Computed values

formula & space group & case & theory & remark & calculated bandgap [eV] & experiment \\
\hline
Tl2MnSnTe4 & I-42m, tetragonal & - & GW (G0W0 from r2SCAN) & - & 1.07 & - \\
β-MgMoO4 & C2/m & -1.5% biaxial strain in the (001) plane & HSE06 hybrid DFT & - & 5.30 & MgMoO4 (C2/m): optical gap = 4.97 eV (the energy at which the edge's Urbach tails converge, from 100 to 500 K, by optical absorption, on a single crystal) \\
C12H10CuN12 & P-1, triclinic & - & r2SCAN meta-GGA & doubtful: the cells may be in different spin or electronic states, so their differences needn't come from the stated change & 1.87 & - \\
Hg2Mg3S4Se & R3m, rhombohedral & - & HSE06 hybrid DFT & - & 1.51 & - \\
CoAu4Mg3 & I4/mmm & - & PBEsol+DMFT & - & 0.00 & - \\
niobium digermanide & I4/mmm, tetragonal & biaxially strained by -1.5% in the (001) plane & HISS & - & 0.00 & unstrained NbGe2 (phase not stated): band gap = 0 eV (metallic, no gap) \\
Y3Zn2In3 & P-62m, hexagonal & - & HSE06 hybrid DFT & doubtful: it relaxed to a cell whose proportions differ from the given one's by over 8% & 0.00 & - \\
SrCu2O2 & I41/amd & +1% biaxial strain in the (100) plane & HLE16 & - & 2.32 & unstrained SrCu2O2 (I41/amd): band gap = 3.34 eV (polycrystal, spectroscopic ellipsometry) \\
ScGa2YN4 & Pmm2 & - & r2SCAN50 & - & 5.24 & - \\
HfNi4S4 & I-42m, tetragonal & - & WC & - & 0.00 & - \\
GaAlN2 & P6_3mc, hexagonal & - & HSE06+D3(BJ) & - & 3.95 & - \\
V2PdAg & P4/mmm, tetragonal & - & HSE06 hybrid DFT & - & 0.00 & - \\
NaNbS2 & P-6m2, hexagonal & - & r2SCANh+SOC & - & 1.07 & - \\
Co6PtNi & C2/m, monoclinic & +1.2% [100] uniaxial strain & DFT (PBEsol) & - & 0.00 & - \\
RuPdSi & P4/nmm, tetragonal & - & MS-PBEl & doubtful: it relaxed to a cell whose proportions differ from the given one's by over 8% & 0.00 & - \\
Ta2TiVC3 & Cm, monoclinic & - & LAK & - & 0.00 & - \\